B1 CdS / LDA / V/N: 19.1 A^3/atom; vs measured: CdS (F-43m): volume = 24.81 Å³/atom (diffraction)
intermetallic SrPt2 (Fd-3m) / PET-OMat-S (machine-learned potential) / V/N: 20.4 A^3/atom
GeSn7 (P-43m) / PBEsol / V/N: 33.2 A^3/atom
aluminum chloride (AlCl3) (C2/m) / PET-OMat-S+D3(BJ) (machine-learned potential) / V/N: 22.3 A^3/atom; vs measured: volume = 22.09 Å³/atom (diffraction)